Simulation summary

With PET-OMat-S (machine-learned potential), we obtain for tetragonal RuCu$_{2}$Al$_{3}$ in P4/mmm a formation energy of -0.4 eV/atom. Calculations on Mo2IrNiGe2 in P-4m2 with GGA-PBEsol (remark: without LO-TO splitting) yield a highest zone-center phonon of 285 cm-1. With optB88-vdW, we obtain for a (100)-oriented surface of tetragonal LaRh$_{2}$P$_{2}$ in I4/mmm (d$_{slab}$ = 8.3 Å) (remark: doubtful: it includes the strain energy of another functional's geometry) a surface energy of 1.5 J/m2. Calculations on a neutral In-on-Tl antisite in RbTlIn2I4 in P2/m (32-atom cell) with HSE yield a mean outward shift of the defect site's first shell of neighbours of -0.018 Å and a largest shift of a host atom of 0.019 Å. With HSE, we obtain for $\mathrm{Ir_{Au}}$ in β-Ti$_{3}$Au in Pm$\bar{3}$n (on 1 of 8 sublattice sites) (remark: doubtful: it includes the strain energy of another functional's geometry) a substitution energy of -1.1 eV. Calculations on rhombohedral Co$_{2}$NiAu$_{6}$Ga$_{6}$ in R3 with GGA-PBEsol yield a volume of 16 Å³/atom. Calculations on trigonal MgZn$_{2}$O$_{3}$ in P$\bar{3}$m1 with HSE12s yield a theoretical smallest direct gap of 4.227 eV. As measured, MgZn2O3 (alloy, P63mc) has a band gap of 3.99 eV (film, optical transmission). With GGA-PBEsol, we obtain for $\mathrm{In_{Al}}$ (11-fold site) in ε-Fe$_{5}$Al$_{8}$ (on 1 of 16 sublattice sites) a density of states within about 0.4 eV of the Fermi level of 0.543 states/eV per atom, a spin polarisation near the Fermi level of -50.03 %, a net spin moment of the cell of 15.09 μB and a largest spin moment on one atom of 1.938 μB. Calculations on a 2D sheet of monoclinic ordered In$_{0.5}$Al$_{0.5}$Cl$_{3}$ in C2 (thickness 1 layer) with r2SCAN+D3(BJ) yield a formation energy of -1.6 eV/atom. Calculations on YGa3Cu4O8 in C2/m with SevenNet-l3i5 (machine-learned potential) yield a formation energy of -1.5 eV/atom. Calculations on $\mathrm{Bi_{S}}$ in tetragonal SrLa$_{2}$S$_{2}$F$_{4}$ in I4/mmm (on 1 of 8 sublattice sites) with HSE yield a lattice constant a of 4.090 Å, a lattice constant c of 20.04 Å, a mean distance from the doped site to its 9 nearest neighbours of 3.222 Å and a change in volume per atom of 3.024 %. With GGA-PBEsol, we obtain for tetragonal Nb$_{5}$Te$_{4}$ in I4/m a volume of 21 Å³/atom. In experiments on it, the volume is 21.63 Å³/atom (diffraction). With HSE, we obtain for the (11-20) surface of CdZn4S2Se3 in R3m (4.0 Å film) a theoretical band gap of 3.4 eV. Calculations on Sn4S3Se2Te3 in Cm with r²SCAN yield a lattice constant a of 13.25 Å, a lattice constant b of 8.099 Å and a lattice constant c of 7.635 Å. Calculations on a (100)-oriented surface of tetragonal RbGdTe$_{4}$ in P4/nbm (d$_{slab}$ = 6.8 Å) with HSEsol yield an electron affinity of 3.8 eV. With r²SCAN, we obtain for $\mathrm{Se_{Br}}$ in anti-K2NiF4-type K$_{4}$OBr$_{2}$ (on 1 of 10 sublattice sites) a net spin moment of the cell of 1 μB and a largest spin moment on one atom of 0.211 μB. With GGA-PBEsol, we obtain for neutral $\mathrm{V_{Bi}}$ in a sheet of bismuth selenobromide (36-atom supercell, referenced to the pure elements) a formation energy of 4.4 eV. With WC, we obtain for a neutral Zn vacancy (site 3 of 4) in CdZn2Se2Te in Cm (36-atom cell) a theoretical widest gap near the Fermi level of 0.981 eV and a theoretical gap between filled and empty levels of 0.000 eV. With GGA-PBEsol, we obtain for neutral $\mathrm{V_{Co}}$ in orthorhombic MoIr$_{2}$Co in Amm2 (32 atoms per supercell) (remark: doubtful: the cells may be in different spin or electronic states, so their differences needn't come from the stated change) a spin polarisation near the Fermi level of 1.24 %, a net spin moment of the cell of 1.492 μB and a largest spin moment on one atom of 0.586 μB. With r²SCAN, we obtain for MnPt6Ni5 in P2/m a density of states within about 0.4 eV of the Fermi level of 0.935 states/eV per atom, a spin polarisation near the Fermi level of -43.06 % and a largest spin moment on one atom of 3.821 μB. Calculations on the (11-20) surface of PtAu3 in P-6m2 (8.4 Å film) with r²SCAN yield a mean distance to the nearest neighbour of 2.708 Å, a distance between the film's outermost nuclei of 7.011 Å and a shortest distance between two atoms of 2.582 Å. Calculations on a (110)-oriented surface of tetragonal TiW$_{4}$ in I4/m (d$_{slab}$ = 19.9 Å) with EAM (force field) yield a surface energy of 3.2 J/m2. Calculations on Ga substituting for B in Fe2Rh6B in Fm-3m (1 in 4) with GGA-PBEsol yield a lattice constant a of 7.826 Å, a mean distance from the doped site to its 6 nearest neighbours of 2.226 Å and a change in volume per atom of 3.755 %. With GGA-PBEsol, we obtain for ScHfCo2 in P4/mmm a bulk modulus of 140 GPa. Calculations on a (110)-oriented surface of cubic protactinium dioxide in Fm$\bar{3}$m (d$_{slab}$ = 3.8 Å) with HISS yield a work function of 2.6 eV. With PET-OMAD-S (machine-learned potential), we obtain for CaCu2Al in P63/mmc an elastic constant C44 of 16.65 GPa, a Poisson's ratio (Hill average) of 0.259, a longitudinal speed of sound in a polycrystal of 4.656 km/s, a transverse speed of sound in a polycrystal of 2.654 km/s and an elastic Debye temperature of 330.9 K. With BEEF-vdW, we obtain for tetragonal Ca$_{2}$IrPd$_{3}$Ga$_{4}$ in P$\bar{4}$m2 a density of states within about 0.4 eV of the Fermi level of 0.433 states/eV per atom. With mTASK, we obtain for neutral $\mathrm{V_{Pt}}$ (9-fold site) in monoclinic CaPt$_{3}$P in Pm (30 atoms per supercell) a density of states within about 0.4 eV of the Fermi level of 0.391 states/eV per atom. Calculations on neutral $\mathrm{Hf_{Ti}}$ (next to 4 S and 2 Se) in a sheet of ordered Hf$_{0.6}$Ti$_{0.4}$S$_{0.8}$Se$_{1.2}$ (30-atom supercell, referenced to the pure elements) with MACE-MPA-0 (machine-learned potential) yield a formation energy of -0.9 eV. Calculations on a (100)-oriented surface of tetragonal ordered Hf$_{0.5}$Zr$_{0.5}$TaSi in I4mm (d$_{slab}$ = 5.7 Å) with r2SCAN+SOC yield a density of states within about 0.2 eV of the Fermi level of 1.027 states/eV per atom. Calculations on monoclinic TaSn$_{4}$S$_{5}$Se$_{5}$ in Cm with DFT-LDA yield a theoretical band gap of 0.0 eV. With DFT-LDA, we obtain for a 2D sheet of MoReS$_{4}$ an electron affinity of 4.6 eV.